When nickel monogermanide (space group P2_13, cubic) is calculated with WC, the volume is 12.7 Å³/atom. When NiGe (Pnma) is measured, the volume is 13.40 Å³/atom (diffraction). We ran HSE06 on VPtGe (space group P2_1/m, monoclinic) (biaxially strained by +4.5% in the (100) plane) and found that its volume is 14.8 Å³/atom.